{"compound": "La3ScO6", "space_group": "R3, rhombohedral", "system": "+1.6% biaxial strain in the (0001) plane", "method": "GGA-PBEsol", "volume [A^3/atom]": 17.5}
{"compound": "Ga2AlAs3", "space_group": "Imm2, orthorhombic", "method": "GGA-PBE", "Voigt–Reuss–Hill shear modulus [GPa]": 40.47, "Hill-averaged Young's modulus [GPa]": 100.0}
{"compound": "InS", "space_group": "Fm-3m, cubic", "method": "r²SCAN", "mass per unit volume [g/cm^3]": 5.443, "mean nearest-neighbour distance [Å]": 2.819, "cell length a [Å]": 5.638, "shortest interatomic distance involving In [Å]": 2.819, "experimental value": "InS (Pnnm): density 5.18 g/cm³"}
{"compound": "TaB", "space_group": "Fm-3m, cubic", "method": "GGA-PBEsol", "density of electronic states g(E) within roughly 0.2 eV on either side of the Fermi level [states/eV per atom]": 0.184, "Fermi-surface average of v_F [10⁵ m/s]": 6.364}
{"compound": "GaTe", "system": "sheet, +1.5% biaxial strain in its plane", "method": "MACE-MPA-0+D3(BJ) (machine-learned potential)", "lowest zone-centre optic mode frequency (negative when imaginary) [cm-1]": 44.48}
{"compound": "Al3PAs2", "space_group": "P3m1, trigonal", "method": "r²SCAN", "calculated VBM–CBM gap [eV]": 1.75}
{"compound": "InNbO2S2", "space_group": "P21, monoclinic", "system": "+1.6% biaxial strain in the (001) plane", "method": "GGA-PBEsol", "calculated E_g (direct) [eV]": 1.722}
{"compound": "Mn3FeC3", "space_group": "Cmcm, orthorhombic", "method": "GGA-PBE", "E_f [eV per atom]": 0.39}
{"compound": "rock-salt PbTe", "space_group": "Fm-3m, cubic", "method": "PW91", "volume [A^3/atom]": 35.1, "experimental value": "volume 33.36 Å³/atom (120 K, diffraction)"}
{"compound": "Ag5CoSn2", "space_group": "Pmm2, orthorhombic", "method": "r2SCAN+rVV10", "remark": "doubtful: it includes the strain energy of another functional's geometry", "E_f [eV per atom]": 0.19}
{"compound": "cubic CaSnO3", "method": "LDA", "volume [A^3/atom]": 12.6, "experimental value": "volume 10.97 Å³/atom (diffraction)"}
{"compound": "TaN", "space_group": "P63/mmc, hexagonal", "method": "GGA-PBE", "lowest zone-centre optic mode frequency (negative when imaginary) [cm-1]": 114.4}
{"compound": "w-BN", "space_group": "P63mc", "system": "at 4 GPa", "method": "GW (G0W0 from PBE)", "calculated VBM–CBM gap [eV]": 6.73, "experimental value": "BN (hexagonal, P63/mmc) at ambient pressure: band gap 6.4 eV (approximate)"}
{"compound": "AuAg7InBi", "space_group": "Pm", "method": "GGA-PBEsol", "mass per unit volume [g/cm^3]": 11.00, "mean nearest-neighbour distance [Å]": 2.857, "cell length a [Å]": 4.125, "cell parameter along the b axis [Å]": 3.919, "unit-cell parameter c [Å]": 12.09, "cell angle beta (conventional cell) [deg]": 99.71}
{"compound": "Pb2ZrHfO6", "space_group": "R3m, rhombohedral", "system": "+0.8% uniaxial strain along [0001]", "method": "LDA", "electron band mass [m0]": 0.33}
{"compound": "wurtzite AlN", "space_group": "P63mc", "method": "GGA-PBE", "remark": "without LO-TO splitting", "highest-frequency Γ mode without LO–TO splitting [cm-1]": 710, "experimental value": "AlN (F-43m): highest zone-centre phonon 646 cm⁻¹ (film, infrared spectroscopic ellipsometry)"}
{"compound": "Ba2ZrTiO6", "space_group": "P4/mmm, tetragonal", "system": "-1% biaxial strain in the (001) plane", "method": "PW91", "remark": "doubtful", "hole effective mass (harmonic mean over directions) [m0]": 2.083}
{"compound": "CdHg3S3Se", "space_group": "Amm2, orthorhombic", "method": "LDA", "volume [A^3/atom]": 25.5}
{"compound": "Ge3SiO8", "space_group": "P2/m", "method": "PW91", "hole effective mass (harmonic mean over directions) [m0]": 1.338}
{"compound": "Cs3KAg2Sb2", "space_group": "Pm, monoclinic", "system": "+3% biaxial strain in the (001) plane, other dimensions held", "method": "revPBE", "calculated E_g (direct) [eV]": 1.074}
{"compound": "AsCuS2", "space_group": "P3m1, trigonal", "method": "PET-OMAD-S (machine-learned potential)", "bulk elastic modulus [GPa]": 90}
{"compound": "Cd4HgS5", "space_group": "P3m1", "system": "-0.8% uniaxial strain along [0001]", "method": "Stillinger-Weber (force field)", "energy relative to the unstrained structure [meV/atom]": 0.521, "uniaxial tensile stress (negative in compression) [GPa]": -0.839}
{"compound": "K2PdC2", "space_group": "P-3m1, trigonal", "system": "-2.25% biaxial strain in the (10-10) plane", "method": "GW (G0W0 from PBE)", "calculated E_g (direct) [eV]": 1.820, "experimental value": "unstrained K2PdC2 (P-3m1): smallest direct gap 2.55 eV (powder, diffuse reflectance)"}
{"compound": "BiTe3", "space_group": "R3m, rhombohedral", "method": "GGA-PBEsol", "volume [A^3/atom]": 31.5}
{"compound": "MnCoAgGe", "space_group": "F-43m, cubic", "method": "LDA", "magnetic moment [μB/atom]": 0.95}
{"compound": "Sr3CdMn4O8", "space_group": "Pmmm", "method": "r²SCAN", "magnetic moment [μB/atom]": 1.02}
{"compound": "K2Au3", "space_group": "Immm, orthorhombic", "system": "+3.6% biaxial strain in the (001) plane", "method": "GGA-PBEsol", "volume [A^3/atom]": 27.5, "experimental value": "unstrained K2Au3 (Immm): volume 27.04 Å³/atom (diffraction)"}
{"compound": "GaAlPAs", "space_group": "Pmm2, orthorhombic", "method": "WC", "electron band mass [m0]": 0.31}
{"compound": "TiV2Co20Si6", "space_group": "Fm-3m, cubic", "method": "GGA-PBE", "volume [A^3/atom]": 11.5}
{"compound": "GaAlN2", "space_group": "P3m1, trigonal", "system": "+2% uniaxial strain along [11-20]", "method": "GGA-PBEsol", "calculated E_g (direct) [eV]": 2.713}
{"compound": "NaCoO2", "space_group": "P-3m1", "method": "GGA-PBEsol", "E_f [eV per atom]": -1.35}
{"compound": "B2O3", "space_group": "R-3c, rhombohedral", "system": "+1% biaxial strain in the (0001) plane", "method": "rev-vdW-DF2", "electron band mass [m0]": 0.66}